As3 Ga6 N1 P1 Sb1 [Cm], under biaxial strain of -1% in the (010) plane | MACE-MPA-0 (machine-learned potential) | energy relative to the unstrained cell 1.686 meV/atom | mean in-plane stress, positive in tension -1.261 GPa
Cl2 Cs1 K1 [Cmcm] | PBEsol | hole mass (harmonic mean over directions) 2.214 m_e
C5 Ge1 Si4 [P3m1] | PBE | density 3.730 g/cm³ | mean distance to the nearest neighbour 1.907 Å | lattice constant a 3.134 Å | lattice constant c 12.82 Å | mean distance from the Ge site to its 4 nearest neighbours 1.964 Å
Ba2 Fe1 O6 Ta1 [P4/mmm] | rSCAN (remark: not the ground state) | calculated band gap 0.0 eV
Al1 Ga3 O6 [Cm], under uniaxial strain of +2% in the [001] direction | PBE+D3(BJ) | calculated smallest direct gap 2.784 eV [lab value: Al0.5Ga1.5O3 (alloy, monoclinic beta, C2/m): band gap = 5.15 eV (film, XPS energy loss onset)]
C2 O4 Pb1 [P-1], under biaxial strain of -0.5% in the (001) plane | rev-vdW-DF2 | calculated band gap 2.7 eV
Cd2 Hg1 Te3 [C222_1] | MACE-MPA-0 (machine-learned potential) | volume 37 Å³ per atom
O5 Sb1 Ta1 [Pm], ε = +3.6% along [010], all other strain components zero | PBE | mean distance to the nearest neighbour 1.965 Å | shortest distance from Sb to its first shell of neighbours 1.962 Å | longest distance from Sb to its first shell of neighbours 2.140 Å
AlB2N3 [P-6m2] | PBE+D3(BJ) | lattice constant a 2.701 Å | density 2.348 g/cm³ | mean distance to the nearest neighbour 1.592 Å
Mn1 Si2 V1 [P2_1], under uniaxial strain of -1.2% in the [010] direction | PBEsol | volume 12 Å³ per atom
Ni3Ag3Sn2 [Pmm2] | r2SCAN | calculated band gap 0.0 eV
Co3 Fe2 Ni3 [P4mm] | MACE-MPA-0 (machine-learned potential) | shear modulus (Hill average) 80.48 GPa | Young's modulus (Hill average) 209.8 GPa | elastic constant C11 232.1 GPa | elastic constant C12 148.2 GPa | elastic constant C13 148.0 GPa | elastic constant C33 251.2 GPa
Re1 Se4 W1 [P-6m2] | PBE+D3(BJ) | volume 20 Å³ per atom
O5 Ta2 [Cm] | PBE | hole mass (harmonic mean over directions) 2.289 m_e
C3 Ti4 [R3m] | MEAM (force field) (remark: doubtful: it relaxed to a cell whose proportions differ from the given one's by over 8%) | volume 12 Å³ per atom
2H-MoTe2 [P6_3/mmc], under biaxial strain of +1% in the (0001) plane | rev-vdW-DF2 | strain normal to the (0001) plane -0.519 %